Calculated properties

Formula; Symmetry; Case; Functional; Remark; Enthalpy of formation [eV/atom]; measured
Si2CO2; I-4m2, no. 119; 2D sheet, 1 layer; MACE-MPA-0+D3(BJ) (machine-learned potential); -; -1.61; -
MgZn2Si3N6; Cm, no. 8; -; PET-OMat-S+D3(BJ) (machine-learned potential); -; -0.77; -
ScIn2Cu3O6; C2/m, no. 12; -; DFT-r2SCAN; -; -1.73; -
L12 PdAu3; Pm-3m, no. 221; -; vdW-DF2; -; -0.07; PdAu3 (alloy, Fm-3m): formation enthalpy -32 kJ/mol (298 K, direct reaction calorimetry)
ordered In0.5Ga0.5Se; P3m1, no. 156; 2D sheet, 1 layer; PBEsol+D3; doubtful: it includes the strain energy of another functional's geometry; -0.44; -
Fe5PtNi4; Pmmm, no. 47; -; AM05; doubtful: it includes the strain energy of another functional's geometry; -0.04; -
NiRu3Si8; Pm-3m, no. 221; -; DFT-r2SCAN; doubtful: it includes the strain energy of another functional's geometry; -0.31; -
HfWCN; P3m1, no. 156; -; DFT-PBEsol; -; -0.73; -
Pb4SO3; -; 2D sheet; DFT-PBE; -; -0.76; -
CoNiCu2; Pmm2, no. 25; -; DFT-PBE; -; 0.05; -
BN; Fmm2, no. 42; -; r2SCAN+rVV10; -; -1.45; BN (phase not stated): formation enthalpy -254.4 kJ/mol (298 K)
NiMn; R-3m, no. 166; -; PET-OMat-S (machine-learned potential); -; 0.06; -
LaCuOSe; P4/nmm, no. 129; -; MACE-MPA-0 (machine-learned potential); -; -2.10; -
Mo3SeS5; Cm, no. 8; -; DFT (LDA); -; -1.04; -
AuCu2AsS4; P-42m, no. 111; -; DFT (LDA); doubtful: it includes the strain energy of another functional's geometry; -0.15; -
LaYCo4Au4As4; Pm, no. 6; -; AM05; doubtful: it includes the strain energy of another functional's geometry; -0.26; -